Computed values

Mn4Ni3Pd (space group No. 229), at a pressure of 12 GPa by DFT (LDA) → D(E) averaged from about 0.4 eV below to about 0.4 eV above E_F 0.916 states/eV per atom, maximum atom-resolved spin moment 2.850 μB
Al2GaInO6 (space group No. 146) by SevenNet-0 (machine-learned potential) → second-order elastic constant C44 72.84 GPa, isotropic Poisson ratio (VRH) 0.310, polycrystalline P-wave velocity 7.426 km/s, transverse sound velocity v_t of the polycrystalline aggregate 3.898 km/s, elastic-constant Debye temperature T_D 600.4 K
AlBSb2, sheet by revPBE+D3(BJ) → conduction band minimum below the vacuum level 3.79 eV
BGaNP (space group No. 156) by GW (G₀W₀@PBE) → theoretical band-gap energy 1.45 eV
BaMn2O6Sr (space group No. 187), uniaxial [1-100] strain of -1.2% by LDA+U (remark: not the ground state) → net spin moment 0.60 μB per atom
CdPbS2 (space group No. 166) by DFT (LDA) → formation enthalpy -0.68 eV/atom
rhodochrosite (CMnO3) (space group No. 167), (10-10)-plane biaxial strain: +1% by DFT-PBE → maximum atom-resolved spin moment 4.824 μB; vs lab value: unstrained CMnO3 (calcite, R-3c): ordered moment 5 μB (for Mn)
CuTa (space group No. 221) by PET-OMat-S (machine-learned potential) → polycrystalline shear modulus in the Voigt-Reuss-Hill approximation 25.24 GPa, polycrystalline Young's modulus (Hill) 72.42 GPa, second-order elastic constant C11 188.3 GPa, second-order elastic constant C12 183.2 GPa, second-order elastic constant C44 72.28 GPa, isotropic Poisson ratio (VRH) 0.435
AlC4SiZr6 (space group No. 187), lattice parameters set to Ti6AlSiC4 values by DFT-PBE → D(E) averaged from about 0.4 eV below to about 0.4 eV above E_F 0.339 states/eV per atom
S4SnZr (space group No. 12) by SCAN (remark: doubtful: it includes the strain energy of another functional's geometry) → formation enthalpy -1.06 eV/atom
tetragonal PbTiO3 (space group P4mm), +1.6% biaxial strain in the (001) plane by DFT (LDA) → atomic volume 12.1 Å^3/atom; vs lab value: unstrained PbTiO3 (P4mm): volume 12.67 Å³/atom (158 K, diffraction)
AuIn4Ni3 (space group No. 156) by DFT-PBE → D(E) averaged from about 0.2 eV below to about 0.2 eV above E_F 0.673 states/eV per atom